How well do first-principles methods describe C46H44N6O2 (P-1)?

### Volume
| source | value | notes |
|---|---|---|
| SevenNet-0+D3(BJ) (machine-learned potential) | 8.732 Å³/atom | calculated |
| rVV10 | 9.119 Å³/atom | calculated |
| measured | 9.35 Å³/atom | 100 K, diffraction |